Simulation summary

* cubic FeAl₂O₄ (ferrous aluminate) [Fd-3m, no. 227]: LAK c33 277 GPa, c44 123 GPa, c66 123 GPa [observed: C44 = 133.5 GPa (hercynite, spinel, single crystal, 298 K)]
* hexagonal aluminum titanium nitride (AlTi₄N₃) [P6₃/mmc, no. 194]: vdW-DF2 c33 332 GPa, c44 139 GPa, c66 134 GPa
* spinel ZnGa2O4 [Fd-3m]: DFT-HSE06 c33 271 GPa, c44 121 GPa, c66 121 GPa
* KNbO3 [Pm-3m]: vdW-DF-cx c33 413 GPa, c44 95.1 GPa, c66 95.1 GPa [observed: C44 = 90 GPa (cubic, high-temperature cubic phase)]
* orthorhombic CrOCl (chromium(III) oxide chloride) [Pmmn, no. 59]: DFT-PBEsol c33 5.1 GPa, c44 2.0 GPa, c66 38.6 GPa
* Lu [P63/mmc]: BLYP c33 89.2 GPa, c44 28.9 GPa, c66 29.1 GPa [observed: C33 = 80.86 GPa (hcp, single crystal, 300 K, adiabatic), C44 = 26.8 GPa (single crystal), C66 = 28.5 GPa (hcp, single crystal, 147.4 K)]
* bertrandite (Be₄Si₂O₇(OH)₂): B3LYP c33 243 GPa, c44 93.9 GPa, c66 65.7 GPa
* zinc-blende copper monochloride: r²SCANh c33 61.8 GPa, c44 13.4 GPa, c66 13.4 GPa [observed: C44 = 15.35 GPa (sphalerite)]
* cubic EuB₆ (europium hexaboride) [Pm-3m, no. 221]: vdW-DF3-opt2 c33 448 GPa, c44 65.1 GPa, c66 65.1 GPa [observed: C44 = 60 GPa (single crystal, 200 K, ultrasonic)]
* eulytite-type bismuth orthogermanate: B3LYP c33 99.8 GPa, c44 40.7 GPa, c66 40.7 GPa [observed: C44 = 43.6 GPa (single crystal, 298 K)]
* chalcopyrite cadmium germanium diarsenide: B3LYP c33 74.7 GPa, c44 39.3 GPa, c66 35.5 GPa [observed: C33 = 86.6 GPa (single crystal), C44 = 42.1 GPa (chalcopyrite, single crystal, 290 K, ultrasonic wave velocity), C66 = 42.3 GPa (single crystal)]
* monoclinic zinc tungsten oxide: DFT-PBE c33 266 GPa, c44 53.7 GPa, c66 12.3 GPa
* V [Im-3m]: HSE06+D3 c33 312 GPa, c44 11.1 GPa, c66 11.1 GPa [observed: C44 = 42.6 GPa (single crystal)]
* pyrite-type platinum diarsenide: r²SCANh c33 352 GPa, c44 86.6 GPa, c66 86.6 GPa
* gallium(III) antimonide-I: optB86b-vdW c33 74.8 GPa, c44 37.3 GPa, c66 37.3 GPa [observed: C44 = 43.16 GPa (single crystal, 298 K)]
* tetragonal TmPO₄ (thulium(III) phosphate) [I4₁/amd, no. 141]: HSE06+D3 c33 410 GPa, c44 89.1 GPa, c66 22.1 GPa [observed: C44 = 67 GPa (zircon, earlier measurement), C66 = 16 GPa (zircon, earlier measurement)]
* niobium tin carbide MAX phase [P6₃/mmc, no. 194]: PBE0 c33 302 GPa, c44 129 GPa, c66 94.0 GPa
* hedenbergite (CaFeSi₂O₆): MS2 c33 289 GPa, c44 66.2 GPa, c66 94.8 GPa
* Ta₄AlC₃ MAX phase: vdW-DF3-opt2 c33 382 GPa, c44 178 GPa, c66 150 GPa
* YbAgGe [P-62m]: BEEF-vdW c33 78.9 GPa, c44 44.1 GPa, c66 25.4 GPa [observed: C33 = 39.7 GPa (ZrNiAl type, single crystal, 4.2 K, ultrasonic phase comparison), C44 = 34.4 GPa (ZrNiAl type, single crystal, 4.2 K, ultrasonic phase comparison), C66 = 25 GPa (hexagonal, single crystal, 4.2 K, zero field, ultrasonic phase comparison)]
* orthorhombic CuSe₃Br [Pmna, no. 53]: OFR2 c33 57.7 GPa, c44 14.2 GPa, c66 7.8 GPa
* mullite-type BiMn₂O₅: revTPSS c33 279 GPa, c44 81.0 GPa, c66 67.8 GPa
* rock-salt caesium fluoride: revPBE+D3 c33 35.7 GPa, c44 7.4 GPa, c66 7.4 GPa [observed: C44 = 7.58 GPa (rocksalt)]
* spinel-type potassium cadmium cyanide: revTPSS c33 19.1 GPa, c44 3.0 GPa, c66 3.0 GPa
* cubic BaF2 [Fm-3m]: AM05 c33 91.1 GPa, c44 24.5 GPa, c66 24.5 GPa [observed: C44 = 25.3 GPa (293 K)]
* tetragonal TbVO₄ (terbium orthovanadate) [I4₁/amd, no. 141]: DFT-HSE06 c33 330 GPa, c44 49.5 GPa, c66 17.8 GPa [observed: C66 = 13.1 GPa]
* alpha-niobium(IV) oxide: DFT (LDA) c33 426 GPa, c44 87.0 GPa, c66 49.3 GPa [observed: C33 = 388 GPa (low-temperature phase (distorted rutile), at low temperature), C44 = 94 GPa (low-temperature phase (distorted rutile), single crystal, low temperature), C66 = 57 GPa (low-temperature phase (distorted rutile), at low temperature)]
* scheelite-type lead(II) tungstate: vdW-DF2 c33 86.9 GPa, c44 24.7 GPa, c66 35.2 GPa
* cubic FeAl (iron monoaluminide) [Pm-3m, no. 221]: optB86b-vdW c33 268 GPa, c44 144 GPa, c66 144 GPa
* cubic strontium titanium oxide [Pm-3m, no. 221]: AM05 c33 340 GPa, c44 114 GPa, c66 114 GPa [observed: C44 = 125 GPa (cubic perovskite, resonant ultrasound spectroscopy)]
* wurtzite cadmium(II) selenide [P6₃mc, no. 186]: HSEsol c33 87.7 GPa, c44 14.3 GPa, c66 16.2 GPa [observed: C33 = 83.6 GPa (single crystal, 298 K), C44 = 13.17 GPa (single crystal, 298 K), C66 = 14 GPa (hexagonal, class 6mm)]
* Mn5Si3-type pentatitanium trisilicide: BEEF-vdW c33 275 GPa, c44 94.6 GPa, c66 87.2 GPa [observed: C33 = 268 GPa (hexagonal Ti5Si3, 298 K), C44 = 93 GPa (hexagonal Ti5Si3, 298 K), C66 = 89.3 GPa (single crystal, rectangular parallelepiped resonance)]